Computed values

GGA-PBEsol gives NbP2Ta [Imm2] (-3% (010) biaxial strain, out-of-plane dimension fixed) (remark: without LO-TO splitting) an ω_max(Γ) of 430 1/cm.

SCAN gives AlAuIrRu [Pmmm] (under 9 GPa pressure) an electronic DOS in a window of about ±0.2 eV centered on the Fermi energy of 0.678 states/eV per atom and a mean Fermi speed of 4.442 10⁵ m/s.

DFT-LDA gives KO6ScSn2 [Amm2] (under 8 GPa pressure) a computed band gap of 2.1 eV.

GGA-PBEsol predicts that InAlSb2 [Pmn21] has a volume of 32 Å³/atom.

PBE+D3(BJ) gives NbCl5 [P21/c] a crystal density of 2.525 g cm⁻³, a ⟨d_NN⟩ of 2.293 Å, a lattice parameter a of 6.666 Å, a cell parameter along the b axis of 12.01 Å, a c-axis length of 10.06 Å and a lattice parameter β (conventional cell) of 118.0 deg. In experiments on NbCl5 (C2/m), the density is 2.77 g/cm³.

PET-OMat-S (machine-learned potential) gives AsS3Tl3 [R3m] (biaxially strained by -2% in the (11-20) plane) a volume of 29 Å³/atom. Measurements on unstrained AsS3Tl3 (R3m) find a volume of 26.41 Å³/atom (diffraction).

GGA-PBEsol gives HfS4Sn [Cmmm] (biaxially strained by -1.5% in the (001) plane) an electronic DOS in a window of about ±0.2 eV centered on the Fermi energy of 0.086 states/eV per atom, a strain energy of 4.278 meV per atom and a mean in-plane stress (negative in compression) of -1.960 GPa.

GGA-PBEsol gives an ultrathin sheet of boron monoarsenide (BAs) a conduction band minimum below the vacuum level of 4.2 eV.

GGA-PBEsol gives Se5TaV [I4mm] a magnetic moment of 0.1 μB/atom.

r²SCAN predicts that N11Si6Y3 [P4bm] (under 4.5 GPa pressure) has a computed band gap of 3.5 eV.

GGA-PBEsol predicts that Y2Se2Te [I-4m2] has a volume of 33 Å³/atom.

r²SCAN gives Sr5V2CrO10 [Cm] a highest spin magnetic moment among all atomic sites of 2.790 Bohr magnetons.

DFT-LDA gives an ultrathin sheet of stannic sulfide (SnS2) (strained +3% along both in-plane axes) a conduction band minimum below the vacuum level of 5.6 eV.

PBE+D3(BJ) predicts that GaS3Sb [C2/m] has a computed minimum direct band gap of 1.722 eV.

r2SCAN+rVV10 gives Co3Cr3Ir2 [P-6m2] an E_f of 0.1 eV/atom.

PET-OMAD-S (machine-learned potential) predicts that Ag2O6TiW [R3] has a C44 of 22.02 GPa, a polycrystalline Poisson's ratio ν (Hill average) of 0.400, a longitudinal acoustic velocity (polycrystalline average) of 4.864 km s⁻¹, a polycrystalline transverse sound velocity of 1.987 km s⁻¹ and a θ_D from elastic constants of 297.4 K.